DFT results

crystal & space group & case & theory & result & experiment \\
\hline
K2NaMoF6 & Fm-3m & - & r²SCAN+U & maximum local moment m$_{max}$ 1.72 μ_B; energy advantage of parallel spin alignment over the best alternative arrangement 0.0 meV per magnetic atom & - \\
tetragonal K$_2$(BF$_4$)Cl & P-4m2, tetragonal & - & DD-r²SCANH & E$_g$^dir − E$_g$ (DD-r2SCANH) 0.07 eV & - \\
hexagonal Zr$_5$Sb$_3$ & P6$_3$/mcm, hexagonal & spin-unpolarized & r²SCAN & cell volume per atom 22.6 Å3/atom & - \\
O3-NaTiO$_2$ & - & - & r²SCAN & density ρ 4.02 g/cm³; energy relative to competing phases -5 meV atom⁻¹; cohesive energy (E$_{coh}$) 5.56 eV per atom; density of states at the Fermi level 0.29 per eV per atom & - \\
orthorhombic ordered MnSe$_{0.5}$S$_{0.5}$ & Pmc2$_1$, orthorhombic & - & r²SCAN+rVV10 & maximum local moment m$_{max}$ 4.15 μ_B; μ$_{0M}$ 0.00 T; energy advantage of parallel spin alignment over the best alternative arrangement -161 meV per magnetic atom & - \\
trigonal FeNbI$_6$ & P-31m, trigonal & - & r²SCAN+U & maximum local moment m$_{max}$ 3.66 μ_B; μ$_{0M}$ 0.18 T; energy advantage of parallel spin alignment over the best alternative arrangement 1 meV per magnetic atom & - \\
K2MgNiF6 & P4/mmm & - & r²SCAN+U & density ρ 3.57 g/cm³; energy relative to competing phases 1 meV atom⁻¹ & - \\
orthorhombic Cd$_2$SnSe$_4$ & P222$_1$, orthorhombic & - & HSE06 & computed smallest direct gap 1.73 eV & - \\
tetragonal Eu$_2$SiSe$_4$ & I-42d, tetragonal & - & r²SCAN+rVV10 & heat of formation -1.48 eV per atom & - \\
1T-HfSe2 & P-3m1 & - & HSE06 & computed smallest direct gap 2.26 eV & smallest direct gap 2.02 eV (1T, reflectivity) \\
monoclinic AgPdO$_2$ & P2/m, monoclinic & - & HSE06 & computed smallest direct gap 1.78 eV & - \\
orthorhombic RbPb$_2$Br$_5$ & Cmmm, orthorhombic & - & HSEsol & computed smallest direct gap 2.54 eV; computed electronic band gap E$_g$ with SOC included 1.73 eV; density ρ 4.89 g/cm³; energy relative to competing phases 63 meV atom⁻¹ & RbPb2Br5 (I4/mcm): optical gap 3.42 eV (polarized optical absorption edge); RbPb2Br5 (tetragonal layered, I4/mcm): optical gap 3.51 eV (powder, optical absorption spectroscopy) \\
orthorhombic BaGa$_2$B$_2$O$_7$ & Cmcm, orthorhombic & - & HSE06 & computed band gap 5.99 eV & - \\
monoclinic IrPSe & P2$_1$/c, monoclinic & spin-unpolarized & r²SCAN & heat of formation -0.58 eV per atom & - \\
two-layer pseudowollastonite (CaSiO$_3$) & - & - & r²SCAN & magnetic moment 0.00 Bohr magnetons per atom & - \\
tetragonal SrLa$_3$ZnNiO$_8$ & P4mm, tetragonal & - & r²SCAN+U & heat of formation -2.90 eV per atom & - \\
tetragonal MgAl$_2$S$_4$ & I-4, tetragonal & - & r²SCAN & ε$_∞$ (r2SCAN) 4.18 & - \\
monoclinic Al$_4$CO$_4$ & Cc, monoclinic & - & PBEsol, at 300 K with vibrations & V(300 K) from PBEsol including phonons 12.03 Å3/atom & Al4CO4 (Cmc21): volume 12.46 Å³/atom (diffraction) \\
trigonal Ba$_2$MgCd$_3$Sb$_4$ & P3m1, trigonal & - & PBE & density ρ 5.62 g/cm³; energy relative to competing phases -2 meV atom⁻¹; cohesive energy (E$_{coh}$) 2.45 eV per atom; density of states at the Fermi level 0.013 per eV per atom & - \\
trigonal LiSc$_2$I$_6$ & P-31m, trigonal & - & r²SCAN+rVV10 & density ρ 4.58 g/cm³; cohesive energy (E$_{coh}$) 3.46 eV per atom & - \\
tetragonal NiAlCrO$_4$ & P4$_1$22, tetragonal & - & r²SCAN+U, quasi-harmonic to first order & directionally averaged coefficient of linear thermal expansion α$_L$ at room temperature from r2SCAN+U 4.8 ×10⁻⁶ K⁻¹; mean α$_L$ (r²SCAN+U, 300–1000 K) 6.5 ×10⁻⁶ K⁻¹; mode-averaged Gruneisen parameter ⟨γ⟩ at room temperature calculated with r²SCAN+U 1.05; r2SCAN+U thermal pressure coefficient at room temperature 3.12 MPa/K & - \\
double perovskite NaCs$_{2}$SbCl$_{6}$ & - & - & PBE & density ρ 3.14 g/cm³; energy relative to competing phases 1 meV atom⁻¹; cohesive energy (E$_{coh}$) 2.98 eV per atom & - \\
ZnNiCr4S8 & F-43m & - & r²SCAN & computed smallest direct gap 0.56 eV & - \\
Bi3GaO6 & R3 & - & r²SCAN+rVV10 & cell volume per atom 14.3 Å3/atom & - \\